compound & symmetry & system & method & remark & result & observed \\
\hline
FeB-type hafnium monosilicide & - & (001) facet, 10.4 Å slab & DFT (LDA) & - & E$_{vac}$ − E$_{F}$ 4.26 eV & - \\
TiSi$_{2}$O$_{6}$ & C222 & Ta$_{Ti}$, 1/4 substitution & DFT-PBEsol & - & length of lattice vector a 5.049 Å; length of lattice vector b 9.546 Å; unit-cell parameter c 5.905 Å; average distance from the dopant site to its 4 nearest neighbors 1.897 Å; ΔV$_{atom}$/V$_{atom}$ 0.800 % & - \\
TaNbAsP & Imm2 & (010) facet, 3.4 Å slab & DFT-PBEsol & - & electron affinity 4.73 eV & - \\
NbVN$_{2}$ & Pmm2 & neutral Nb$_{V}$, relative to the pure elements, supercell of 32 atoms & DFT (r2SCAN) & - & defect formation enthalpy ΔH$_{f}$ -0.02 eV & - \\
Fe$_{3}$Ni$_{5}$ & Amm2 & - & EAM (force field) & - & arithmetic mean of the Voigt and Reuss shear moduli 53.52 GPa; VRH-averaged elastic modulus E 142.3 GPa; ω$_{max}$(Γ) of the simulation cell 293.2 1/cm & - \\
HfSnSe$_{4}$ & P-3m1 & Cl$_{Se}$ (next to 3 Hf), 1/16 substitution & r2SCAN+D3(BJ) & - & length of lattice vector a 3.770 Å; unit-cell parameter c 12.42 Å; average distance from the dopant site to its 3 nearest neighbors 2.680 Å; ΔV$_{atom}$/V$_{atom}$ -1.021 % & - \\
K$_{2}$Na$_{2}$H$_{4}$SeS$_{3}$ & Cm & - & DFT-PBEsol & - & direction-averaged hole mass m$_{h}$ (harmonic mean) 0.857 m_e & - \\
Ta$_{5}$MoN$_{6}$ & P-31m & - & DFT-PBE & - & length of lattice vector a 5.038 Å; unit-cell parameter c 5.868 Å & - \\
NbZrCN & P4/mmm & (110) facet, 9.0 Å slab & DFT (r2SCAN) & - & density of electronic states g(E) within roughly 0.2 eV on either side of the Fermi level 0.391 states/eV per atom & - \\
NiB & Cmcm & neutral Ni vacancy, 24-atom cell & DFT-PBEsol & - & average outward movement of the atoms coordinating the defect site -0.010 Å; maximum atomic displacement in the host lattice 0.083 Å & - \\
TiRu$_{2}$Al & P4/mmm & Ag$_{Ru}$, x_Ag = 25% & DFT (r2SCAN) & - & density of electronic states g(E) within roughly 0.4 eV on either side of the Fermi level 0.342 states/eV per atom & - \\
Fe$_{4}$AlGeO$_{8}$ & F-43m & - & DFT-PBEsol & - & crystal density 5.240 g/cm3; avg. NN distance r$_{NN}$ 1.862 Å; length of lattice vector a 8.299 Å; average bond length from Al to its 4 closest atoms 1.780 Å; average bond length from Ge to its 4 closest atoms 1.791 Å & - \\
Pb3SeTe2 & Immm & (001) surface, 20.1 Å film & DFT-PBEsol & - & IP 4.54 eV & - \\
ZrMoS$_{4}$ & P-6m2 & Br$_{S}$ (next to 3 Mo), 1/16 substitution & PBE+D3(BJ) & doubtful & density of electronic states g(E) within roughly 0.4 eV on either side of the Fermi level 0.248 states/eV per atom & - \\
alpha-germanium monosulfide & - & two-dimensional structure, number of layers: 3 & revPBE & - & IP 4.79 eV & GeS (orthorhombic layered, Pnma): ionisation energy = 5.74 eV (XPS) \\
tetragonal lanthanum vanadate & I4$_{1}$/amd & (110) facet, 10.5 Å slab & DFT (r2SCAN) & - & calculated direct gap E$_{g}$,dir 3.253 eV & - \\
ScAlSe3 & P3m1, no. 156 & Sn_Al, substituted fraction x = 1/7 & r2SCAN+D3(BJ) & - & length of lattice vector a 3.894 Å; unit-cell parameter c 9.503 Å; average distance from the dopant site to its 4 nearest neighbors 2.701 Å; ΔV$_{atom}$/V$_{atom}$ 2.190 % & - \\
TaNb$_{5}$AsP$_{5}$ & Cm & neutral As$_{Nb}$ (site 5 of 5), relative to the pure elements, supercell of 36 atoms & optB88-vdW & doubtful: it includes the strain energy of another functional's geometry & defect formation enthalpy ΔH$_{f}$ 4.51 eV & - \\
IrCu & R-3m & neutral B$_{i}$, 32-atom host supercell & DFT-PBEsol & - & maximum atomic displacement in the host lattice 0.393 Å & - \\
fluorite strontium fluoride & Fm-3m & (110) facet, 12.0 Å slab & DFT-PBEsol & - & IP 6.48 eV & SrF2 (Fm-3m): ionisation energy = 10.96 eV (printed as work function, counted from valence band top) \\
TaMoC$_{2}$ & P-6m2 & - & DFT-PBEsol & - & C$_{13}$ 163.9 GPa; C$_{33}$ 829.3 GPa; C$_{44}$ 171.5 GPa; ν$_{H}$ 0.262; polycrystalline P-wave velocity 7.150 km s⁻¹; transverse sound velocity v$_{t}$ of the polycrystalline aggregate 4.059 km s⁻¹ & - \\
GaAl$_{2}$As$_{3}$ & I-4m2 & (100) facet, 4.0 Å slab & DFT (r2SCAN) & - & electron affinity 3.68 eV & - \\
Sn$_{2}$SSe$_{3}$ & P3m1 & Bi$_{Sn}$ (next to 6 Se), x_Bi = 12.5% & DFT (LDA) & doubtful & total magnetic moment per cell 0.000 μB; largest single-site spin moment (m$_{max}$) 0.000 μB & - \\
karrooite (magnesium dititanate) & - & (001) facet, 15.2 Å slab & DFT-PBE & - & electron affinity 3.94 eV & - \\